DFT results

Crystal, Symmetry, Case, Method, Result, measured
LiHS, "C2, no. 5", start: r²SCAN, GW (G0W0@r2SCAN), calculated band gap 6.57 eV, -
Tl5BiO4, P-1, -, r2SCAN, energy of formation -0.79 eV per atom, -
CoCl2, Pbca, -, r2SCAN+rVV10, volume 17.3 Å³ per atom, CoCl2 (R-3m): volume 21.09 Å³/atom (diffraction)
ThI2Br2, "I-4, no. 82", -, HSE06, calculated least direct gap 3.57 eV, -
SrHf(BO3)2, "R-3, no. 148", -, r2SCAN+U, net moment 0.00 μB per atom, -
K2Sn(CO3)2, "R-3m, no. 166", -, r2SCANh, volume 14.6 Å³ per atom, -
Cu2GaTe3, "Imm2, no. 44", -, r2SCAN+rVV10, bulk modulus 60 GPa, -
Li5Mn4O10, P1, -, r2SCAN+U, energy of formation -2.11 eV per atom, -
Y2Au5In3, "R-3m, no. 166", -, r2SCAN, bulk modulus 96 GPa, -
CuF2, "Pna2_1, no. 33", -, r2SCAN+rVV10, energy of formation -1.84 eV per atom, "CuF2 (P21/c): formation enthalpy -131.2 kcal/mol, or -1.896 eV/atom (298 K)"
HfNb3C2Te4, P-3m1, -, PBE, volume 21.5 Å³ per atom, -
Cr2TaO6, P42/mnm, -, PBE, largest atomic moment 2.04 μB; magnetisation 0.61 T; size of the spin polarisation at Fermi level 100 %; lead of parallel spins over the best other order 28 meV per magnetic atom, -